First-principles data

We ran CHGNet 0.3.0 (machine-learned potential) on TaW₅ (Cmmm) (at p = 3 GPa) and found that its volume is 16.3 Å³/atom.
We ran PET-OMat-S (machine-learned potential) on Au₂CoSnS₄ (I4̄2m) and found that its volume is 22.5 Å³/atom.
When CdHgSeTe (R3m) is calculated with WC, the volume is 32.1 Å³/atom.
When NaLiBF₅ (C2/c) is calculated with GGA-PBEsol, the volume is 11.7 Å³/atom.
We ran r²SCAN on Mg₂ZnO₃ (P4/nmm) (+3% [100] uniaxial strain) and found that its volume is 9.6 Å³/atom.
When CaPdAlSi₂ (I4̄m2) is calculated with HSE12s, the volume is 17.6 Å³/atom.
We ran HSE on SrPtTe (I4₁md) and found that its volume is 26.9 Å³/atom.
We ran GGA-PBEsol on Ti₃Mo₂Zn (Cmmm) and found that its volume is 15.2 Å³/atom.
We ran OFR2 on Au₃PS₄ (Pmn2₁) (remark: doubtful: it relaxed to a cell whose proportions differ from the given one's by over 8%) and found that its volume is 22.6 Å³/atom.
When Al₂O₃ (R3m) (+3% biaxial strain parallel to (0001)) is calculated with WC, the volume is 9.6 Å³/atom. Measurements on unstrained Al2O3 (R-3c) find a volume of 8.47 Å³/atom (diffraction).
When MgPbSn₂Te₄ (P2/m) is calculated with rev-vdW-DF2, the volume is 32.8 Å³/atom.
When TiHfIr₂ (P4/mmm) is calculated with r²SCAN, the volume is 16.0 Å³/atom.